compound	space group	case	method	remark	result	experimental value
Sr4Sb2Te	I-42d	(112) surface	r²SCAN	-	surface energy 0.60 J/m²	-
CdMgSeS	P3m1	-	HSE	-	calculated least direct gap 2.42 eV; calculated band gap with spin-orbit coupling 2.29 eV	-
In2HgTe	R-3m	(21-34) surface plane	r2SCAN+rVV10	perhaps lowered by a distortion	surface energy 0.48 J/m²	-
Co2Ge (dicobalt germanide)	Pnma	-	r²SCAN	-	density 9.30 g/cm³; energy above competing phases 83 meV/atom; cohesive energy 4.41 eV/atom; states at Fermi level 0.58 per eV per atom	Co2Ge (hexagonal, P63/mmc): density 8.91 g/cm³ (theoretical)
Al24Sc7BiN32	Cmm2	-	r2SCANh	-	volume 11.5 Å³ per atom	-
Al8NiSc2	P4/mmm	-	MS2	-	density 3.36 g/cm³; states at Fermi level 0.29 per eV per atom	-
Gd2Te5	Cmcm	-	HSE	-	calculated band gap 0.00 eV	-
tetragonal CuZr2	-	-	r2SCAN+rVV10	-	formation energy -0.12 eV per atom	formation enthalpy -32.85 kJ/mol (high-temperature calorimetry)
ZrHf4C4	I4/m	-	r²SCAN	-	density 11.21 g/cm³; energy above competing phases 28 meV/atom; cohesive energy 7.83 eV/atom; states at Fermi level 0.21 per eV per atom	-
BiNbO4 (bismuth orthoniobate)	Pbcn	-	r²SCAN	-	electronic permittivity by r2SCAN 5.74	-
Ag3NSeO3	R3c	-	HSE	-	calculated least direct gap 1.97 eV; calculated band gap with spin-orbit coupling 1.80 eV	-
Al3Zr3C5	P63/mmc	-	GGA-PBEsol	-	net magnetic moment 0.00 μB per atom	-
Nb2Sr3O7	I4/mmm	-	r²SCAN	-	density 5.55 g/cm³; energy above competing phases 12 meV/atom; cohesive energy 6.25 eV/atom; states at Fermi level 0.21 per eV per atom	-
SrBiO2Cl	Cmcm	-	r2SCAN+rVV10	-	electrons' distance to the next band at their edge 0.76 eV; holes' least distance to the next band, among the states near their edge 0.33 eV; hole mass in the lightest direction 1.01 mₑ; distance from the holes' edge to the other spin's 0.00 eV; holes' distance to the next band at their edge 0.42 eV	-
alpha-YDS	-	Se_i	r2SCAN, against HSE06's band edges	-	defect's donor level, below the conduction-band bottom 3.71 eV; defect's acceptor level, above the valence-band top 3.99 eV; defect's deepest level, from the nearer band edge 2.83 eV	-
DyNbO4 (dysprosium orthoniobate)	I41/a	-	r²SCAN	4f moments left out	net magnetic moment 0.00 μB per atom	-
YBa5O6	C2/m	-	r²SCAN	-	formation energy -2.85 eV per atom	-
SnZn8Hg7S16	P1	(1-12) surface plane	r²SCAN	may be polar	surface energy 0.40 J/m²	-
GaCdBa3	Cmcm	-	r2SCAN+rVV10	-	density 4.63 g/cm³; energy above competing phases 43 meV/atom; cohesive energy 2.52 eV/atom; states at Fermi level 0.80 per eV per atom	-
Ga2GeO5	Pnnm	-	HSE	-	calculated least direct gap 4.51 eV; calculated band gap with spin-orbit coupling 4.51 eV	-
BiSbS3	Pnma	-	r2SCAN+D4	-	volume 25.0 Å³ per atom	-
IrCo	P-6m2	-	r²SCAN	-	bulk modulus 287 GPa	-
orthorhombic indium(III) tungstate	-	(100) surface plane	the study of adsorption in HSE06 (starting from r2SCAN's structures)	-	adsorption energy of OH by HSE06 2.40 eV	-
Gd8Ga7AlO24	P-1	-	HSE	-	calculated band gap with spin-orbit coupling 5.86 eV	-
InSm3S6	Pnnm	-	r²SCAN	-	electronic permittivity by r2SCAN 7.43	-
diamond-cubic germanium	Fd-3m	-	r²SCAN	-	formation energy 0.00 eV per atom	-
Sr2Ti3O8	C2/m	Al on Ti's site	the study of a defect (r2SCAN, against HSE06's band edges)	-	dopant's formation energy in mid-gap 0.66 eV	-
InZnPd	Pnma	(101) surface plane	r²SCAN	-	surface energy 0.93 J/m²	-
NiV12	R-3m	-	r²SCAN	-	density 6.36 g/cm³; energy above competing phases 99 meV/atom; cohesive energy 4.62 eV/atom; states at Fermi level 0.72 per eV per atom	-
Pt4Tl4O13	F-43m	without spin polarization	r²SCAN	-	density 11.36 g/cm³; cohesive energy 4.03 eV/atom	-
IrTi2B2	Pnnm	(201) surface plane	r²SCAN	-	surface energy 2.91 J/m²	-
Sc7NbB24O48	P1	-	r²SCAN	-	bulk modulus 44 GPa	-